Simulation summary

Formula	Symmetry	System	Method	Remark	Result	measured
sodium tantalum niobium oxide Na<sub>2</sub>TaNbO<sub>6</sub>	No. 146	-	GGA-PBEsol	doubtful: it includes the strain energy of another functional's geometry	ΔH<sub>f</sub> -2.64 eV atom⁻¹	-
HfTaCr4	P63/mmc	-	GGA-PBE	-	lattice parameter a 4.956 Å; lattice parameter c 16.16 Å	-
Ga2Ge2O7	Fd-3m	on the lattice of In2Ge2O7	GGA-PBE	doubtful: the gap is so narrow that the bands may be crossed or inverted	calculated smallest valence-to-conduction band gap at the same k-point 0.144 eV	-
klockmannite copper(II) selenide	No. 194	relaxed from P63/mmc	PBE+D4	-	electronic DOS in a window of about ±0.4 eV centered on the Fermi energy 0.363 states/eV per atom	-
cubic potassium hexabromotellurate	-	-	GLLB-SC	-	hole eff. mass (directional harmonic avg.) 1.619 mₑ	-
titanium vanadium oxide TiVO<sub>4</sub>	No. 119	-	LDA+U	-	magnetization M 0.17 μB per atom	-
BaSrCr4O8	Immm	-	PBE+U	-	ΔH<sub>f</sub> -2.45 eV atom⁻¹	-
Cs<sub>2</sub>NaLaCl<sub>6</sub> (cesium sodium lanthanum chloride)	No. 123	pressurized to 4 GPa	DFT-LDA	doubtful	hole eff. mass (directional harmonic avg.) 3.094 mₑ	-
cubic silicon nitride	-	-	PET-OMAD-S (machine-learned potential)	-	volume 8.3 A^3/atom	Si3N4 (P63/m): volume 10.39 Å³/atom (150 K, diffraction)
B2 ruthenium aluminide	No. 221	biaxial ε<sub>∥</sub> = +1%, (111) plane	DFT-LDA	-	electronic DOS in a window of about ±0.2 eV centered on the Fermi energy 0.780 states/eV per atom; mean magnitude of the group velocity on the Fermi surface 5.637 10⁵ m/s; strain energy E<sub>s</sub> 3.630 meV/atom; mean in-plane stress (negative in compression) 4.508 GPa	-
tungsten molybdenum oxide WMoO<sub>6</sub>	No. 4	biaxial ε<sub>∥</sub> = -1%, (001) plane	r²SCAN	-	maximum first-shell bond length around tungsten 2.130 Å	-
Al<sub>2</sub>O<sub>3</sub> (alumina)	No. 160	-	rigid-ion Morse (force field)	without LO-TO splitting	highest phonon wavenumber at q = 0 (without LO–TO splitting) 883 cm-1	Al2O3 (corundum, R-3c): highest zone-centre phonon 751 cm⁻¹ (ceramic, Raman backscattering)